First-principles data

* B2NP (space group No. 25): mBJ mean electron effective mass 0.76 electron masses
* Hf5Ga3 (space group No. 193), -2.4% (0001) biaxial strain: r²SCAN volume 19 Å³ per atom [expt.: unstrained Hf5Ga3 (P63/mcm): volume 19.48 Å³/atom (diffraction)]
* rhombohedral lanthanum oxide fluoride (space group No. 166): GGA-PBEsol (remark: without LO-TO splitting) highest zone-center phonon frequency 454 cm⁻¹
* CuInW2O8 (space group No. 15), +1% (001) biaxial strain: GGA-PBEsol strain normal to the (001) plane -0.788 %
* ZrTiS2Se2 (space group No. 156), -4.5% (0001) biaxial strain: optB88-vdW volume 21 Å³ per atom
* spinel germanium(IV) nitride: GGA-PBEsol theoretical band gap 2.1 eV
* MgNd (space group No. 123): r²SCAN density of states within about 0.4 eV of the Fermi level 1.984 states/eV per atom, largest spin moment on one atom 3.080 μB [expt.: MgNd (Pm-3m): ordered moment 2.56 μB (for Nd, give or take 0.1, at 1.6 K, by neutron diffraction, on a powder)]
* YScInN3 (space group No. 63): PET-OMAD-S (machine-learned potential) bulk modulus 167 GPa
* InAlPAs (space group P3m1), -1.6% biaxial strain in the (0001) plane: GGA-PBE (remark: without LO-TO splitting) highest zone-center phonon frequency 381 cm⁻¹
* GeSn5N8 (space group No. 6): GGA-PBEsol volume 16 Å³ per atom
* SiSn (space group Cm): GGA-PBEsol lattice constant a 22.00 Å, lattice constant b 4.195 Å, lattice constant c 7.373 Å, density 4.557 g/cm³, mean distance to the nearest neighbour 2.505 Å, β of the conventional cell 109.4 °
* TiNbWN3 (space group No. 44): PET-OMat-S (machine-learned potential) (remark: without LO-TO splitting) highest zone-center phonon frequency 601 cm⁻¹